Sc2Si2O7 (C2/m): theory against experiment

Lattice thermal conductivity at 300 K: calculated: Boltzmann equation in PET-OMat, on a structure that the potential relaxed and DFT didn't, by the Boltzmann equation in a learned potential 8.63 W/(m K); Boltzmann equation in PET-MAD, on a structure that the potential relaxed and DFT didn't, by the Boltzmann equation in a learned potential 10.22 W/(m K) | expt.: 9.3 W/(m K) (thermal conductivity, polycrystal, 295 K, steady-state thermoreflectance)